At the optB88-vdW level, NiRuCu3 (Imm2) (+2.25% shear strain between [010] and [100]) shows a calculated electronic band gap of 0.0 eV.

At the r2SCAN+SOC level, Sr2ZrTaO6 (#225) (-1.5% uniaxial strain along [110], other dimensions held) shows a DOS within ~0.2 eV of EF of 0.193 states/eV per atom.

According to vdW-DF2, Sc2ZnSb4 (#115) has a V/N of 27 A^3/atom.

At the hybrid DFT (HSE06) level, BiOF (#166) shows a calculated electronic band gap of 4.4 eV. Experiment gives BiOF (P4/nmm) a band gap of 3.4 eV.

According to DFT (PBEsol), Mn2FeGe3 (#65) has a DOS within ~0.2 eV of EF of 0.491 states/eV per atom, a spin polarisation of the electronic states near the Fermi level of -29.70 %, a highest spin moment of any atom of 1.899 Bohr magnetons, a MAE per atom (> 0 for easy axis) of -0.046 meV atom⁻¹, a magneto-crystalline anisotropy energy (MAE) per volume (positive values favour an easy axis) of -0.515 MJ/m³ and an orbital contribution to the magnetic moment of the most magnetic element of 0.027 Bohr magnetons.

According to DFT (r2SCAN), VFe2S4 (#8) (remark: doubtful: the cells may be in different spin or electronic states, so their differences needn't come from the stated change) has a DOS within ~0.2 eV of EF of 0.604 states/eV per atom.

According to rev-vdW-DF2, HfW2O8 (#164) (remark: doubtful) has a hole conductivity effective mass (directional harmonic mean) of 3.521 m₀.

At the r2SCAN+rVV10 level, MoPt2Se4Te2 (#8) (remark: doubtful: it includes the strain energy of another functional's geometry) shows an E_form of -0.3 eV/atom.

At the B3PW91 level, Sc3Ga2N5 (#119) shows a calculated lowest direct band-gap energy E_dir of 3.621 eV.

According to MACE-MPA-0 (machine-learned potential), ZnTe has a V/N of 30 A^3/atom. Measurements on it find a volume of 28.22 Å³/atom (diffraction).

At the DFT (PBEsol) level, Zn2GaAl (#12) (-1.2% biaxial strain in the (001) plane) (remark: doubtful: the k-mesh, or the interpolation on it, may be too coarse) shows a DOS within ~0.2 eV of EF of 0.281 states/eV per atom and an average electron speed at the Fermi level of 13.93 10⁵ m/s.

According to MS-PBEl, WMoCo3Al3 (Pmm2) has a DOS within ~0.2 eV of EF of 0.488 states/eV per atom, a spin polarisation of the electronic states near the Fermi level of 7.92 % and a highest spin moment of any atom of 1.764 Bohr magnetons.

According to MACE-MPA-0 (machine-learned potential), Pb2GeMgTe4 (#65) (at 4 GPa) has a V/N of 29 A^3/atom.

At the DFT (PBEsol) level, YCo2P2 (P4/nmm) (on the lattice of YRh2P2) shows a DOS within ~0.2 eV of EF of 0.582 states/eV per atom, a spin polarisation of the electronic states near the Fermi level of 4.73 % and a highest spin moment of any atom of 0.699 Bohr magnetons.

According to DFT (r2SCAN), La2CuAu3Sb4 (#115) has an E_form of -0.6 eV/atom.

According to rVV10, Kr (#229) has a calculated lowest direct band-gap energy E_dir of 6.750 eV. In the lab, Kr (Fm-3m) shows a band gap of 11.59 eV.